compound  symmetry  case  method  result  experiment
orthorhombic Ho<sub>2</sub>MgGeO<sub>6</sub>  Pmc2<sub>1</sub>  -  HSE  ε<sub>inf</sub> 3.49; frequency of the softest optical mode at the Brillouin-zone center 76 cm^-1; highest Γ-point phonon frequency including LO–TO splitting 770 cm^-1  -
BaCd2As2  I4/mmm  -  HSE  theoretical VBM–CBM gap 0.4 eV  BaCd2As2 (P-3m1): band gap 0.73 eV (powder, photoluminescence)
hexagonal CaMo<sub>4</sub>Ru<sub>45</sub>Os<sub>6</sub>  P-6m2  -  r²SCAN  surface energy γ of the lowest-energy face in its most stable termination 0.97 J/m2; Φ (lowest-energy face, lowest-energy termination) 1.99 eV  -
rhombohedral RbCrGeSe<sub>2</sub>S<sub>2</sub>  R3  -  HSE  theoretical VBM–CBM gap 1.7 eV  -
Ba2TiO4  P21/c  O vacancy  r2SCAN, against HSE06's band edges  acceptor energy level E<sub>A</sub> measured from the top of the valence band 5.30 eV; min(E<sub>T</sub> − E<sub>V</sub>, E<sub>C</sub> − E<sub>T</sub>) for the deepest defect level 2.30 eV  -
monoclinic Cs<sub>2</sub>Cu<sub>2</sub>MgI<sub>3</sub>Br<sub>3</sub>  P2<sub>1</sub>/m  -  r2SCAN+rVV10  average volume per atom 33 Å^3/atom  -
triclinic CsZn₄Ga₅Te₃Se₉  P1, #1  -  HSE  theoretical minimum direct energy gap 2.60 eV; theoretical E<sub>g</sub>^SOC 2.43 eV  -
rhombohedral B<sub>3</sub>C<sub>26</sub>N<sub>3</sub>  R3m  -  HSE  theoretical minimum direct energy gap 0.59 eV  -